Calculated properties

crystal & space group & system & method & remark & highest phonon wavenumber at q = 0 (without LO–TO splitting) [cm-1] & lab value \\
\hline
BiSbSe$_2$Te & - & isolated sheet & DFT-PBEsol & without LO-TO splitting & 189 & - \\
CuCNS & No. 186 & - & DFT-PBE & without LO-TO splitting & 2151 & CuCNS (3-layer polytype, R3m): highest zone-centre phonon 2173 cm⁻¹ (powder, Raman) \\
oldhamite (calcium sulfide) & - & at 0.5 GPa & PW91 & without LO-TO splitting & 221 & CaS (Fm-3m) at ambient pressure: highest zone-centre phonon 229 cm⁻¹ (single crystal, infrared reflection) \\
HfTeF$_2$ & No. 123 & +2% (001) biaxial strain & PET-MAD-S 1.6 (machine-learned potential) & without LO-TO splitting & 312 & - \\
FeNbO$_4$ (iron(III) niobate) & No. 65 & - & MACE-MPA-0 (machine-learned potential) & not the ground state; without LO-TO splitting & 741 & FeNbO4 (monoclinic, ordered wolframite type, P2/c): highest zone-centre phonon 818 cm⁻¹ (powder, Raman) \\
alpha-tungsten(VI) oxide & No. 129 & +1.6% equibiaxial strain in (001), other strain components zero & WC & without LO-TO splitting & 976 & - \\
alpha-silicon nitride & - & - & DFT-PBEsol & without LO-TO splitting & 1013 & highest zone-centre phonon 1034 cm⁻¹ (powder, Raman spectroscopy at room temperature) \\
SnSiO4 & Cmmm & -1.5% biaxial strain in the (100) plane & DFT-PBE & without LO-TO splitting & 824 & - \\
baddeleyite-type titanium dioxide & No. 14 & - & MACE-MPA-0 (machine-learned potential) & without LO-TO splitting & 727 & TiO2 (rutile, P42/mnm): highest zone-centre phonon 826 cm⁻¹ (B2g, highest Raman-active mode) \\
AlN (aluminum nitride) & No. 225 & -2% (001) biaxial strain & DFT-PBEsol & without LO-TO splitting & 562 & AlN (F-43m): highest zone-centre phonon 646 cm⁻¹ (film, infrared spectroscopic ellipsometry) \\
ThSb$_2$ (thorium diantimonide) & No. 129 & - & DFT-r2SCAN & without LO-TO splitting & 138 & - \\
wurtzite indium phosphide & - & strained +2.25% in shear between [11-20] and [1-100] & DFT-PBE & without LO-TO splitting & 314 & unstrained InP (zinc blende (B3), F-43m): highest zone-centre phonon 306.9 cm⁻¹ (confocal micro-Raman) \\
Cu$_4$BN$_2$Cl & No. 123 & - & DFT-PBEsol & without LO-TO splitting & 1337 & - \\
cuprite (copper(I) oxide) & - & +1.2% (111) biaxial strain & SevenNet-0+D3(BJ) (machine-learned potential) & without LO-TO splitting & 628 & unstrained Cu2O (Pn-3m): highest zone-centre phonon 79 meV, or 637 cm⁻¹ (Γ4- (Γ15-) mode) \\
Sc4BN5 & R-3m & - & MACE-MPA-0 (machine-learned potential) & without LO-TO splitting & 658 & - \\
YAl$_7$N$_8$ & No. 65 & - & SevenNet-0 (machine-learned potential) & without LO-TO splitting & 876 & - \\
SnSi$_5$ & No. 156 & - & PET-OMAD-S (machine-learned potential) & without LO-TO splitting & 474 & - \\
hcp magnesium & No. 194 & +0.75% strain applied along the [11-20] axis & DFT (LDA) & without LO-TO splitting & 267 & unstrained Mg (hcp, P63/mmc): highest zone-centre phonon 7.23 THz, or 241 cm⁻¹ (290 K, Γ3+ mode, from force-constant fit to measured phonon data) \\
CSi$_3$O$_8$ & No. 156 & - & MACE-MPA-0 (machine-learned potential) & without LO-TO splitting & 1331 & - \\
Ge$_3$C & No. 160 & - & DFT (LDA) & without LO-TO splitting & 635 & - \\
BP & P-6m2 & -2% biaxial strain in the (0001) plane & rev-vdW-DF2 & without LO-TO splitting & 1039 & unstrained BP (zinc blende, F-43m): highest zone-centre phonon 794 cm⁻¹ (300 K, Raman scattering) \\
PbGe$_{11}$ & No. 156 & - & DFT-r2SCAN & without LO-TO splitting & 285 & - \\
wurtzite gallium nitride & - & +2% strain along the [1-100] axis, no transverse cell relaxation & DFT-PBE & without LO-TO splitting & 641 & unstrained GaN (P63mc): highest zone-centre phonon 692 cm⁻¹ (300 K, inelastic x-ray scattering) \\
TiNbS$_4$ & No. 65 & - & MACE-MPA-0 (machine-learned potential) & without LO-TO splitting & 361 & - \\